First-principles data

With WC, we obtain for Cr5NiTe6 (space group P-3m1, #164) a magnetic moment of 1.47 μB/atom. Calculations on CoNiAl3 (space group R3m) with PBEsol yield a magnetic moment of 0.26 μB/atom. Calculations on MnFe2Pt (space group P3m1, #156) with PBE (remark: doubtful) yield a magnetic moment of 2.09 μB/atom. With r²SCAN, we obtain for Mn6AlGaC2 (space group Fm-3m, #225) a magnetic moment of 1.66 μB/atom. Calculations on Hf2VCN2 (space group I4mm, #107) with PBEsol (remark: not the ground state) yield a magnetic moment of 0.08 μB/atom. Calculations on Eu12Rh6Pb (space group Im-3, #204) with PBE+U yield a magnetic moment of 4.54 μB/atom. Calculations on Mo3Fe3Al2C2 (space group P-4m2, #115) (at p = 8 GPa) with LAK yield a magnetic moment of 0.76 μB/atom. Calculations on V2Te3 (space group R-3) with r²SCAN yield a magnetic moment of 0.82 μB/atom. With r²SCAN, we obtain for KLaNbRuO6 (space group F-43m, #216) a magnetic moment of 0.10 μB/atom. With PBE, we obtain for CaMg2Fe2Ga (space group P2_1/m, #11) a magnetic moment of 0.00 μB/atom. Calculations on NaCo2SbO4 (space group P4/nmm) with PBE+U yield a magnetic moment of 0.00 μB/atom. Calculations on Co3Pt2Pd (space group P4/mmm) with PBEsol yield a magnetic moment of 1.10 μB/atom. As measured, PtNi3 (Pm-3m) has a saturation moment per atom of 0.38 μB (Cu3Au type (L1_2), ordered, annealed, ordered; extrapolated to 0 K). Calculations on L12 PtNi3 (space group Pm-3m, #221) with LAK yield a magnetic moment of 0.77 μB/atom. With PBEsol, we obtain for VNiSi (space group F-43m) (+2.25% shear strain between [001] and [110]) a magnetic moment of 0.29 μB/atom. Calculations on a 2D form of Fe2SbPSe6 with PBE yield a magnetic moment of 0.18 μB/atom. Experiment gives FeNi (alloy, Fm-3m) a saturation moment per atom of 1.64 μB (magnetic induction). Calculations on L10 FeNi (space group P4/mmm) with vdW-DF-cx yield a magnetic moment of 1.58 μB/atom.